Simulation summary

Compound & Symmetry & Method & Calculated widest gap near the Fermi level [eV] & Calculated gap between filled and empty levels [eV] & experimental value \\
\hline
ilmenite-type SnZnO3 & No. 148 & PBEsol+D3(BJ)+U & 1.909 & 1.909 & band gap 3.7 eV (powder, optical absorption) \\